DFT results

* monoclinic KTl$_2$InBr$_4$ (P2/m), ε$_{biax}$ = -2.4% in the (100) plane: GGA-PBEsol calculated minimum direct energy gap 1.438 eV
* tetragonal YCuOSe (P4/nmm): revPBE0 calculated minimum direct energy gap 3.193 eV; vs lab value: optical gap 2.58 eV (polycrystal, bulk)
* tetragonal SrBe$_2$N$_2$ (I4/mcm): MN12-SX calculated minimum direct energy gap 3.226 eV
* tetragonal ScGaN$_2$ (P4/nmm), in the ScInN$_2$ lattice: MS-PBEl (remark: doubtful: a control may not isolate what it is meant to, or may not be quite as described) calculated minimum direct energy gap 1.094 eV
* trigonal GaBP$_2$ (P3m1): HSE calculated minimum direct energy gap 1.839 eV
* monoclinic LaWN$_3$ (P2$_1$/m): B3PW91 calculated minimum direct energy gap 3.146 eV; vs lab value: LaWN3 (R3c): smallest direct gap 2.2 eV (powder)
* Cs2SeI4 (I4/mmm), +1.5% biaxial strain in the (001) plane: r²SCAN calculated minimum direct energy gap 1.849 eV
* tetragonal Mg$_5$S$_4$Te (I$\bar{4}$m2): PBE0-1/3 calculated minimum direct energy gap 4.055 eV, Hill shear modulus 18.84 GPa, isotropic Young's modulus in the Voigt–Reuss–Hill (VRH) scheme 50.75 GPa, C11 89.14 GPa, C12 31.59 GPa, C13 48.29 GPa
* triclinic NbTe$_2$Br$_2$ (P$\bar{1}$), in the NbSe$_2$Br$_2$ lattice: DD-PBE0 calculated minimum direct energy gap 0.832 eV
* tetragonal AlB$_2$P$_2$As (I$\bar{4}$m2), ε$_{biax}$ = -1.5% in the (100) plane: HSE calculated minimum direct energy gap 1.254 eV
* double perovskite MgLa$_2$GeO$_6$, P = 20 GPa: evGW0@r2SCAN calculated minimum direct energy gap 7.131 eV
* orthorhombic Ca$_3$PbSe$_4$ (Pmmm): HSE calculated minimum direct energy gap 2.583 eV
* triclinic K$_2$ScInI$_4$Br$_2$ (P$\bar{1}$): GGA-PBEsol calculated minimum direct energy gap 1.785 eV
* monoclinic BiNbO$_4$ (P2/c): evGW0@r2SCAN calculated minimum direct energy gap 3.472 eV; vs lab value: BiNbO4 (P-1): optical gap 3.36 eV (at an unstated temperature, by diffuse reflectance, on a polycrystal)
* CsBeBrCl2 (Cc), +1.2% uniaxial strain along [100]: MVS calculated minimum direct energy gap 6.569 eV
* orthorhombic Na$_2$PtSe$_2$ (Cmc2$_1$), under uniaxial strain of -1.2% in the [010] direction: r²SCAN calculated minimum direct energy gap 1.636 eV
* rhombohedral Cs$_3$K$_2$AgSb$_2$ (R$\bar{3}$m), under biaxial strain of -4.5% in the (0001) plane, other dimensions fixed: TPSSh calculated minimum direct energy gap 2.139 eV, elastic strain energy 22.97 meV per atom, average in-plane normal stress (+ tensile, − compressive) -2.086 GPa
* orthorhombic IrAlS (Pmn2$_1$), in the IrGaS lattice: r²SCAN calculated minimum direct energy gap 1.076 eV
* rhombohedral TlNO$_3$ (R3m): optB86b-vdW (remark: doubtful: it relaxed to a cell whose proportions differ from the given one's by over 8%) calculated minimum direct energy gap 2.832 eV
* trigonal SrAg$_2$SeTe (P3m1): HSE03 calculated minimum direct energy gap 1.033 eV
* vacancy-ordered double perovskite Cs$_2$SnCl$_6$: GGA-PBEsol calculated minimum direct energy gap 2.607 eV; vs lab value: band gap 3.9 eV (vacancy-ordered double perovskite)
* ScGa2Al2N5 (R3m): HSE12 calculated minimum direct energy gap 4.231 eV
* chalcopyrite CdSiAs$_2$, sheared by +4.5% between the [110] and [001] axes: B3LYP+SOC calculated minimum direct energy gap 1.142 eV, elastic strain energy 7.477 meV per atom, shearing stress 2.132 GPa; vs lab value: unstrained CdSiAs2 (chalcopyrite, I-42d): band gap 1.55 eV
* Ba2InO3Br (P4/nmm): GW (G₀W₀@PBE) calculated minimum direct energy gap 3.710 eV